Computed values

| Formula | Symmetry | Theory | Remark | Result | experiment |
|---|---|---|---|---|---|
| AlSb | No. 8 | HSE06 | - | calculated least direct gap 1.39 eV | AlSb (F-43m): smallest direct gap = 2.22 eV (300 K, optical) |
| BaPbW<sub>2</sub>O<sub>8</sub> | No. 82 | HSE06 | - | calculated least direct gap 5.21 eV; calculated band gap with spin-orbit coupling 4.51 eV | - |
| Be4NbVN6 | P1 | r2SCAN | - | calculated least direct gap 1.79 eV | - |
| Cr<sub>5</sub>O<sub>12</sub> | No. 60 | r²SCAN+U | - | calculated least direct gap 1.89 eV | - |
| Zr3SnO8 | Pc | HSE06 | - | calculated least direct gap 5.14 eV; density 6.14 g/cm³; energy above competing phases 32 meV/atom | - |
| CsSbTe<sub>2</sub>Se<sub>2</sub> | No. 2 | HSE06 | - | calculated least direct gap 1.81 eV; calculated band gap with spin-orbit coupling 1.47 eV | - |
| K<sub>2</sub>TlAsTe<sub>3</sub> | No. 198 | HSE06 | - | calculated least direct gap 1.67 eV | - |
| MgBe<sub>2</sub>O<sub>3</sub> | No. 36 | HSE06 | - | calculated least direct gap 7.25 eV; density 3.07 g/cm³; energy above competing phases 49 meV/atom | - |
| WAs<sub>2</sub>Te<sub>2</sub> | No. 160 | r²SCAN+rVV10 | - | calculated least direct gap 1.16 eV | - |
| La2Ti4O11 | P63 | r2SCAN | - | calculated least direct gap 3.13 eV | - |
| B1 RaSe | - | HSE06 | - | calculated least direct gap 3.16 eV | - |
| ScNbO4 | P21 | HSE06 | - | calculated least direct gap 3.88 eV; density 4.71 g/cm³; energy above competing phases 35 meV/atom | ScNbO4 (P2/c): optical gap = 4.8 eV (from a fit with excitons, not a Tauc plot, at room temperature, by diffuse reflectance, on a powder) |
| CdTe<sub>2</sub> | No. 58 | HSE06 | - | calculated least direct gap 0.80 eV | - |
| Ba<sub>2</sub>InNbO<sub>6</sub> | No. 99 | HSE06 | - | calculated least direct gap 4.88 eV; calculated band gap with spin-orbit coupling 4.41 eV | - |
| KTa(BO3)2 | R-3 | r2SCAN | - | calculated least direct gap 3.98 eV | - |
| Sr2EuMgSi2O8 | P21/c | HSE06 | - | calculated least direct gap 3.06 eV | - |
| MgGaSiAs<sub>3</sub> | No. 9 | HSE06 | - | calculated least direct gap 1.23 eV | - |
| HfGe<sub>4</sub>S<sub>6</sub> | No. 161 | HSE06 | - | calculated least direct gap 2.02 eV | - |
| Be<sub>2</sub>TeSe | No. 115 | HSEsol | - | calculated least direct gap 2.47 eV; density 4.84 g/cm³; energy above competing phases 40 meV/atom | - |
| CuNb<sub>3</sub>O<sub>8</sub> | No. 2 | PBEsol | - | calculated least direct gap 0.81 eV | CuNb3O8 (P21/c): smallest direct gap = 1.45 eV (powder, optical absorption edge) |
| Tl2Hg2ZnS4 | Pbcn | HSE06 | - | calculated least direct gap 1.74 eV | - |
| YSiTe<sub>3</sub> | No. 148 | HSE06 | - | calculated least direct gap 1.83 eV | - |
| BeThO3 | Pm-3m | HSE06 | - | calculated least direct gap 4.02 eV | - |
| Er<sub>2</sub>SiO<sub>4</sub>Se | No. 57 | HSE06 | 4f levels left out | calculated least direct gap 3.72 eV | - |